First-principles data

Zn₂SeTe in P3m1, trigonal, neutral tellurium vacancy (site 2 of 2), 32-atom cell, from the pure elements
functional: PET-OMat-S (machine-learned potential)
formation energy E_f: 2.79 eV

Ta3Nb2C5 in C2/m, neutral C vacancy (site 1 of 3), 30-atom cell, from the pure elements
functional: DFT-LDA
formation energy E_f: 0.38 eV

wurtzite CdSe in P63mc, neutral Cd vacancy, 36-atom cell
functional: GGA-PBE
remark: doubtful: the moment doesn't fit the electron count, so bands are partly filled on this k-mesh
cell spin magnetic moment: 0.504 μB
highest spin moment of any atom: 0.062 μB

YAlO₃ in R3̄c, rhombohedral
functional: DFT-LDA
atomic volume: 9.7 A^3/atom
measured: YAlO3 (P63/mmc): volume 12.34 Å³/atom (diffraction)

NaBiAsBr in R3m, sheet, 2 layers
functional: r²SCAN
remark: doubtful
WF: 3.30 eV

ZB GaAs(110) slab, 8.1 Å film
functional: HSE06@PBE
ionisation energy: 5.33 eV
measured: ionisation energy 5.47 eV (single crystal, (110) face, cleaved surface, photoelectric yield spectra)

SnP in I4mm, (100) surface, 9.5 Å film
functional: PW91
theoretical VBM–CBM gap: 0.00 eV

KNaI₂ in R3̄m, rhombohedral, chlorine atom occupying an iodine lattice site, 1 in 14
functional: DFT-LDA
remark: doubtful: it includes the strain energy of another functional's geometry
energy of substitution: -0.56 eV